First-principles data

- FeCoAl<sub>2</sub> in P4/mmm: WC (remark: doubtful) magnetic moment per atom 0.13 μ_B/atom
- Na<sub>2</sub>HgMnCl<sub>6</sub> in R3: vdW-DF-cx magnetic moment per atom 0.50 μ_B/atom
- Mn3Fe3PdNi in Cmcm, at 1.5 GPa: r2SCAN magnetic moment per atom 2.57 μ_B/atom
- D019 WCo3 in P63/mmc, +2.4% biaxial strain in the (0001) plane: PBEsol magnetic moment per atom 0.19 μ_B/atom
- CoFe in Cmme: revTPSS magnetic moment per atom 2.15 μ_B/atom; vs experiment: Fe0.5Co0.5 (Pm-3m): saturation moment per atom = 2.42 μB (magnetization)
- CaMn<sub>2</sub>Sb<sub>2</sub> in P-3m1, +2% biaxial strain in the (0001) plane: PBEsol (remark: not the ground state) magnetic moment per atom 1.23 μ_B/atom
- NiGe<sub>2</sub>F<sub>6</sub> in C2/m: LDA+U magnetic moment per atom 0.22 μ_B/atom
- MnSbS<sub>2</sub>Br in C2/m, -3% biaxial strain in the (001) plane, other dimensions held: HSEsol magnetic moment per atom 1.00 μ_B/atom